First-principles data

| formula | symmetry | case | functional | result | observed |
|---|---|---|---|---|---|
| GaAl3N4 | R-3m | +1.5% uniaxial strain along [1-100], other dimensions held | MN15-L | computed smallest direct gap 5.190 eV | Al0.75Ga0.25N (alloy, wurtzite, P63mc): band gap = 5.25 eV (film, 300 K, deep-UV photoluminescence) |
| orthorhombic Ga3AlP2As2 | Fmm2, orthorhombic | - | PBEsol | computed smallest direct gap 1.267 eV | - |
| rhombohedral GaBP2 | R3m, rhombohedral | under uniaxial strain of +3% in the [1-100] direction | HSE06+D3(BJ) | computed smallest direct gap 1.763 eV | - |
| SrBe2PAs | I4mm | - | TM | computed smallest direct gap 0.643 eV | - |
| rhombohedral BeHgCd2S4 | R3m, rhombohedral | - | HSE06 | computed smallest direct gap 1.746 eV; hole mass (harmonic mean over directions) 0.424 m_e; shear modulus (Hill average) 16.68 GPa; Young's modulus (Hill average) 45.99 GPa; elastic constant C11 76.06 GPa; elastic constant C12 52.13 GPa | - |
| trigonal Zr2Sn2PtS10 | P-3m1, trigonal | - | DD-r2SCANH | computed smallest direct gap 2.166 eV | - |
| rhombohedral Zn2AlBiO6 | R3, rhombohedral | - | HSE06 | computed smallest direct gap 2.614 eV | - |
| rhombohedral KHCl2 | R-3m, rhombohedral | using the TlHCl2 cell parameters | HSE06 | computed smallest direct gap 6.521 eV | - |
| rhombohedral MgSnSe2 | R-3m, rhombohedral | - | r2SCAN0 | computed smallest direct gap 1.667 eV | - |
| BeCd3S4 | I-42m | on the lattice of BeCd3Se4 | evGW0@PBEsol | computed smallest direct gap 2.140 eV | - |
| monoclinic BeZn4Se2Te3 | Cm, monoclinic | external pressure of 3 GPa | evGW0@r2SCAN | computed smallest direct gap 2.809 eV | - |
| Sr3AsSb | Pmmn | on the lattice of Sr3AsBi | TPSS | computed smallest direct gap 0.967 eV | - |
| hexagonal ScAlCO | P63mc, hexagonal | - | PBEsol | computed smallest direct gap 2.293 eV | - |
| trigonal silver dicyanamide (AgC2N3) | - | +2.25% [0001]/[11-20] shear strain | HSE06 | computed smallest direct gap 4.663 eV | - |
| Cs2Y2S3Te | P3m1 | -3% biaxial strain in the (0001) plane | DD-RSH-CAM | computed smallest direct gap 2.443 eV | - |
| trigonal Ge2Bi2S5 | P-3m1, trigonal | - | rVV10 | computed smallest direct gap 0.648 eV | - |
| orthorhombic LuGa2N3 | Imm2, orthorhombic | - | HSE06 | computed smallest direct gap 3.283 eV | - |
| monoclinic InAl3P2Sb2 | Cm, monoclinic | +1% (001) biaxial strain | r2SCAN | computed smallest direct gap 1.447 eV | - |
| Ga2PSb | R3m | +1.2% biaxial strain in the (0001) plane | revPBE0+SOC | computed smallest direct gap 0.617 eV; energy relative to the unstrained cell 3.215 meV/atom; mean in-plane stress, positive in tension 1.703 GPa | - |
| MgSe | R3m | +3% uniaxial strain along [1-100] | PBEsol+D3(BJ) | computed smallest direct gap 2.552 eV | unstrained MgSe (zinc blende, F-43m): band gap = 4.05 eV (300 K) |
| beta-Ge3N4 | P63/m | - | PBEsol+D3 | computed smallest direct gap 2.171 eV | - |
| monoclinic LaTaO4 | P2/c, monoclinic | - | r2SCAN+rVV10 | computed smallest direct gap 4.643 eV | - |
| monoclinic ScOF | - | - | HSE06 | computed smallest direct gap 6.587 eV | - |
| TeO3 | R-3c | -0.8% uniaxial strain along [0001] | evGW@r2SCAN | computed smallest direct gap 4.123 eV | - |